Computed values

HSE12s gives CaVCrB6 (space group Imm2) an average DOS within approximately ±0.2 eV of the Fermi level of 0.301 states/eV per atom.
r²SCAN predicts that Ni6CuAgAl4 (space group I4/mmm) has an average volume per atom of 11.9 Å3/atom.
WC predicts that NiAl2Cu5 (space group Pmmm) has an average DOS within approximately ±0.2 eV of the Fermi level of 0.380 states/eV per atom.
PBEsol gives VIn3O6 (space group R3) (spins ferromagnetic) a total magnetic moment per atom of 0.19 μB per atom.
PBEsol predicts that Al4GaSb5 (space group I-4) has a softest optical mode frequency at q = 0 (negative if unstable) of 71.42 cm^-1.
vdW-DF2 predicts that Ti2FeIr2PdZnGa (space group I212121) (-1.2% uniaxial strain along [100]) has a total magnetic moment per atom of 0.04 μB per atom.
HSE06 predicts that Al5InP2As4 (space group P3m1) (+1% uniaxial strain along [1-100]) has a mean transverse strain ε_trans of -0.243 %.
GW (G₀W₀@r2SCAN) predicts that ZrTiSe2H2Br2 (space group R3m) has a computed energy gap of 2.37 eV.
WC gives YCo2As2 (space group I4/mmm) a total magnetic moment per atom of 0.28 μB per atom.
rev-vdW-DF2 gives Zr4NiPd3Sb4 (space group Fmm2) an average DOS within approximately ±0.4 eV of the Fermi level of 0.778 states/eV per atom.
PBEsol gives La3Ni2N3P2 (space group I4/mmm) a softest optical mode frequency at q = 0 (negative if unstable) of 89.92 cm^-1.
SevenNet-l3i5+D3(BJ) (machine-learned potential) predicts that MgLaLuO4 (space group Aem2) has a softest optical mode frequency at q = 0 (negative if unstable) of -149.0 cm^-1.
r²SCAN gives InCuS2 (space group R-3m) an average volume per atom of 22.8 Å3/atom. In experiments on InCuS2 (I-42d), the volume is 21.20 Å³/atom (diffraction).
TASK gives delafossite AgAlO2 (space group R-3m) (-2.4% uniaxial strain along [1-100]) a computed Eg^dir of 3.917 eV.
r2SCAN+SOC gives Na4In4As3P (space group P1) a computed energy gap of 0.59 eV.
PET-OMat-S (machine-learned potential) gives wurtzite HgS a bulk elastic modulus of 50 GPa. Measurements on HgS (phase not stated) find a bulk modulus of 68.6 GPa.
r²SCAN gives Mg5Hg3 (space group Cmmm) a formation energy of -0.21 eV per atom. Measurements on Mg5Hg3 (P63/mcm) find a formation enthalpy of -217 kJ/mol (298 K, Knudsen effusion mass spectrometry).
PBEsol gives face-centered cubic Rh (+2% uniaxial strain along [110]) an average volume per atom of 13.6 Å3/atom. In experiments on unstrained Rh (Fm-3m), the volume is 13.75 Å³/atom (diffraction).
r²SCAN gives Mn2IrRh2PtAl2 (space group P-4m2) a bulk elastic modulus of 208 GPa.
PET-MAD-S 1.6 (machine-learned potential) gives Ag4CuCl5 (space group R3m) (+2.4% biaxial strain in the (0001) plane) an average volume per atom of 25.1 Å3/atom.
MACE-MPA-0 (machine-learned potential) gives BeCu2PbSe4 (space group C2) a total energy with respect to the I-42m-ordered phase of -1.002 meV per atom.
r²SCAN gives Rh5Pt (space group Cmmm) a Debye temperature ΘD from the average sound velocity of 451.1 K.
PBEsol+U predicts that β-Mn2V2O7 (space group C2/m) (-2.4% biaxial strain in the (001) plane) (remark: without LO-TO splitting) has a highest optical phonon frequency at Γ of 814 cm^-1.
HSE06+D3(BJ) predicts that C14H4S12 (space group P-1) (+1.2% biaxial strain in the (010) plane) has a computed Eg^dir of 2.025 eV and a directional harmonic mean hole mass ⟨1/mh*⟩⁻¹ of 1.460 m₀.